- TiRuO3 (R-3): DFT-r2SCAN softest optical mode frequency at q = 0 (negative if unstable) 173.4 1/cm
- HfW5Ga2 (P-4m2): DFT-r2SCAN average volume per atom 15.9 Å³ per atom
- Cd2Mg4S5Se (R3m): DFT (LDA) electron effective mass m* 0.19 m_0
- ordered Sn0.1Si0.3Ge0.6 (Cm), shear strain of +2.25% between the [010] and [100] directions: GFN1-xTB (tight binding) (remark: without LO-TO splitting) maximum zone-center phonon frequency (no LO-TO splitting) 348 1/cm
- TaNbPd (P4/nmm): SG4 average volume per atom 16.6 Å³ per atom
- Na2AuBi (Cmcm): DFT-PBEsol formation enthalpy -0.34 eV/atom
- Cs3Au2Br (P4/mmm): DFT-r2SCAN static dielectric constant 7.9
- ordered SrScIn0.75Ga0.25 (I4mm): PET-MAD-S 1.6 (machine-learned potential) formation enthalpy -0.47 eV/atom
- CsRb2At3 (P-3m1): DFT-r2SCAN formation enthalpy -1.78 eV/atom
- chalcopyrite CuAlS2, under biaxial strain of +3% in the (110) plane, other dimensions fixed: DFT-HSE06 computed Eg (direct) 2.856 eV, strain energy per atom 18.67 meV per atom, average in-plane stress (σxx + σyy)/2 (tensile > 0) 5.003 GPa; vs lab value: unstrained CuAlS2 (I-42d): band gap = 3.5 eV (optical absorption and thermoreflectance)
- RuCoGa2 (P4/mmm), on the lattice of RuPtGa2: r²SCAN+rVV10 computed E_gap 0.00 eV
- ScCu2GaO4 (P-3m1): PET-OMat-S (machine-learned potential) C44 18.31 GPa, νH 0.360, polycrystalline longitudinal sound velocity 6.161 km/s, shear sound speed (polycrystalline) 2.881 km/s, Debye temperature derived from elastic moduli 418.8 K
- ordered Ba0.5Sr1.5MgAs2 (Cm), ε_[001] = +1.5%, uniaxial: DFT-r2SCAN a 16.61 angstrom, cell parameter along the b axis 4.455 angstrom, c-axis length 8.131 angstrom, ρ 4.132 g cm⁻³, average nearest-neighbor distance ⟨dNN⟩ 2.871 angstrom, min. Ba–1NN distance 3.173 angstrom
- ordered Cd0.25Hg0.25Zn0.5Te (Amm2): DFT-PBEsol electron effective mass m* 0.03 m_0
- CsLiSnF6 (P312): DFT-PBEsol softest optical mode frequency at q = 0 (negative if unstable) 48.22 1/cm, mean electronic dielectric constant ε∞ 2.029, long-wavelength index of refraction (isotropic average) 1.425, birefringence Δn (ne − no) 0.001
- NiZn2 (P-3m1): DFT-r2SCAN softest optical mode frequency at q = 0 (negative if unstable) 94.95 1/cm
- Ti2VCu (P42/mmc): WC average DOS within approximately ±0.4 eV of the Fermi level 1.089 states/eV per atom
- V4FeW3 (Im-3m): PET-OMat-S (machine-learned potential) shear sound speed (polycrystalline) 2.611 km/s, Debye temperature derived from elastic moduli 361.9 K
- Ca3CuAl3Ge2 (P-62m): AM05 average DOS within approximately ±0.2 eV of the Fermi level 0.235 states/eV per atom
- CaCo2BP (I4mm): PET-OMat-S (machine-learned potential) (remark: without LO-TO splitting) maximum zone-center phonon frequency (no LO-TO splitting) 538 1/cm
- TaNbMo2P4 (Pmm2): DFT-r2SCAN electron-phonon coupling strength λ 0.273, electronic mean free path ℓ at 300 K 8.749 nm
- ZnHfN2 (P3m1): DFT-PBEsol average volume per atom 11.9 Å³ per atom
- LaRhAsO (P4/nmm): MACE-MPA-0 (machine-learned potential) formation enthalpy -2.03 eV/atom
- CaMg2Ga2 (I4/mmm): DFT-r2SCAN average DOS within approximately ±0.2 eV of the Fermi level 0.459 states/eV per atom